According to GFN1-xTB (tight binding), TiSi7C8 (P3m1, no. 156) has a computed band gap of 0.44 eV.
At the r2SCANh level, CO2-V shows a computed band gap of 9.60 eV.
According to HSE06, Cs4PdNiSb4 (C2/m) (on the lattice of Cs4PdNiAs4) (remark: doubtful: the step to a band edge, which was taken from another method's bands, may not hold here) has a computed band gap of 0.81 eV.
According to PBEsol, PtNi4Zn5 (C2/m) (+3% uniaxial strain along [100], other dimensions held) has a computed band gap of 0.00 eV.
According to GW (G0W0 from LDA), CuAu-ordered Ga2AsP ((001) in-plane biaxial strain of -1.5%) has a computed band gap of 1.55 eV. Experiment gives unstrained GaP0.5As0.5 (alloy, F-43m) a band gap of 2.05 eV.
At the PBE0@PBE level, Li2TaNbO6 (Pmm2, no. 25) shows a computed band gap of 4.51 eV.
At the PBE level, a two-dimensional (2D) nanosheet of Sb2Te3 shows a computed band gap of 0.66 eV.
According to HSE06@PBE, InGaN2 (P3m1, no. 156) (-1.5% uniaxial deformation along [11-20]) has a computed band gap of 1.31 eV. As measured, In0.5Ga0.5N (alloy, wurtzite, P63mc) has a band gap of 1.75 eV (film, 295 K, optical absorption).
According to HSE06@PBE, monoclinic WO3 (P21/c) has a computed band gap of 2.95 eV. As measured, it has a band gap of 2.8 eV (n-type).
At the PBE+D3(BJ) level, L1₀-ordered AuAg (-1.5% uniaxial deformation along [100]) shows a computed band gap of 0.00 eV.
According to r2SCAN, Cr6Cu2CN (Fm-3m, no. 225) has a computed band gap of 0.00 eV.
At the HSE06@PBE level, Mg2AlNbO6 (R3, no. 146) (R3 ordered phase, 23% dissimilar pairs) shows a computed band gap of 5.69 eV.
At the LDA (VWN) level, CdMg3S3Te (P3m1) shows a computed band gap of 0.78 eV.
According to HSE06, Nb4WCN4 (P3m1, no. 156) has a computed band gap of 0.00 eV.
At the PBE level, FeAlO3 (R32, no. 155) (remark: not the ground state) shows a computed band gap of 0.00 eV.
At the HSE06@PBE level, ZrSnSe4 (P-3m1, no. 164) shows a computed band gap of 1.08 eV.